Calculated properties

WC predicts that HfZrTiN3 [I4mm] has a density of states within about 0.2 eV of the Fermi level of 0.343 states/eV per atom.
r2SCAN gives Mo2RhCu [P4mm] a density of 10.43 g/cm³, a mean distance to the nearest neighbour of 2.619 Å, a lattice constant a of 3.183 Å, a lattice constant c of 5.633 Å and a mean distance from the Rh site to its 14 nearest neighbours of 2.833 Å.
PET-OMAD-S (machine-learned potential) gives ordered Mg0.5Zn0.5Te [P-4m2] a mean lattice thermal conductivity at 300 K of 10.65 W/(m K), a lattice thermal conductivity across the c axis at 300 K of 11.42 W/(m K), a lattice thermal conductivity along the c axis at 300 K of 9.118 W/(m K) and a mean lattice thermal conductivity at 300 K with a single isotope of each element of 11.01 W/(m K).
PBEsol predicts that CaGaSnH [P3m1] has an elastic constant C33 of 58.79 GPa, an elastic constant C44 of 29.71 GPa, a Poisson's ratio (Hill average) of 0.216, a longitudinal speed of sound in a polycrystal of 4.320 km/s, a transverse speed of sound in a polycrystal of 2.600 km/s and an elastic Debye temperature of 317.6 K.
Experimentally, CaSi2 (3-layer polytype, R-3m) has a resistivity of 33.2 μΩ cm (polycrystal, 273 K). r2SCAN gives EuGe2-type CaSi2 a phonon-limited resistivity at 300 K of 23.7 μΩ cm.
PBEsol gives Rb4Br3F [Pm-3m] a volume of 37.0 Å³ per atom.
As measured, Na2Te (Fm-3m) at ambient pressure has a volume of 32.42 Å³/atom (diffraction). AM05 gives Na2Te [Fm-3m] (at 4 gigapascals) a volume of 28.0 Å³ per atom.
r2SCAN predicts that TaN [P6_3/mmc] (remark: doubtful) has a mean Fermi velocity of 4.948 10⁵ m/s.
As measured, Sn (diamond cubic (alpha-Sn), Fd-3m) has a highest zone-centre phonon of 198 cm⁻¹ (film, 300 K, Raman spectroscopy). PBE gives α-Sn [Fd-3m] (+3% biaxial strain in the (001) plane, other dimensions held) (remark: without LO-TO splitting) a highest zone-center phonon of 161 cm⁻¹.
PET-OMAD-S (machine-learned potential) gives rhombohedral NaN3 (at 2.5 gigapascals) a volume of 13.3 Å³ per atom.
WC predicts that Li2CN2 [I4/mmm] has a formation energy of -0.74 eV per atom.
When AlSb (F-43m) is measured, the density is 4.26 g/cm³ (300 K) and a = 6.136 Å (zincblende, 298 K). PBEsol gives AlSb [F-43m] a density of 4.208 g/cm³, a mean distance to the nearest neighbour of 2.671 Å, a lattice constant a of 6.169 Å and a mean distance from the Al site to its 4 nearest neighbours of 2.671 Å.